Calculated properties

Q: What does LC-ωPBE give for Bi3 Cs1 Se5 in Pnma, no. 62 (based on the r²SCAN-rVV10 crystal structure)?
A: The calculated least direct gap is 5.49 eV.

Q: What does r²SCAN0 give for Cl2 Nb1 S2 in C2/m, no. 12?
A: The calculated least direct gap is 3.48 eV.

Task: estimate the DD-RSH-CAM with spin-orbit coupling result for Au1 Cl4 Rb1 in C2/c, no. 15 (based on the r²SCAN-rVV10 crystal structure).
Answer: calculated least direct gap 4.85 eV

Q: What does revPBE give for CaFe2O4-type SrIn2O4?
A: The calculated least direct gap is 1.82 eV.
When SrIn2O4 (Pnma) is measured, the optical gap is 3.8 eV (from a Tauc plot, at an unstated temperature, by diffuse reflectance, on a powder).

Q: What does r²SCAN, corrected for spin-orbit coupling give for skutterudite CoSb3?
A: The calculated least direct gap is 0.40 eV.
As measured, CoSb3 (Im-3) has a band gap of 0.03 eV (skutterudite, ultraviolet photoemission spectroscopy).

Task: estimate the HSE06+D3 result for Mn1 O3 Tb1 in Pnma, no. 62 (remark: 4f levels left out).
Answer: calculated least direct gap 3.01 eV
In experiments on it, the smallest direct gap is 1.7 eV (single crystal, 295 K, ellipsometry).

Q: What does HSE06 hybrid DFT give for As1 Se2 Tl1 in P2_1/c, no. 14 (based on the r²SCAN-rVV10 crystal structure) (remark: it relaxed far from the starting structure)?
A: The calculated least direct gap is 1.47 eV.

Q: What does B3LYP give for LiBa4Ga5Se12 in P-421c (on the r2SCAN+rVV10 structure)?
A: The calculated least direct gap is 3.23 eV.